First-principles data

We ran GGA-PBEsol on tetragonal HgCdZn6Se8 (P-42m) and found that its orientationally averaged effective hole mass (harmonic average) is 0.176 m₀, its shear modulus (VRH average) is 24.00 GPa, its E_VRH is 63.68 GPa, its elastic stiffness coefficient c11 is 81.04 GPa and its elastic stiffness coefficient c12 is 51.39 GPa.
When triclinic copper selenite (CuSeO3) (P-1) (pressure: 6 GPa) is calculated with PBEsol+SOC (remark: not the ground state), the net magnetization is 0.20 μB per atom. When CuSeO3 (Pnma) at ambient pressure is measured, the saturation moment per atom is 0.16 μB (powder, SQUID magnetometry in 1 T).
When monoclinic Mg3Cd2 (C2/m) is calculated with r²SCAN, the cell volume per atom is 22.5 Å³/atom.
When orthorhombic La3SbBi2 (Immm) is calculated with GGA-PBEsol, the average DOS within approximately ±0.4 eV of the Fermi level is 0.210 states/eV per atom and the frequency of the highest optical mode at Γ in the computed cell is 138.3 cm^-1.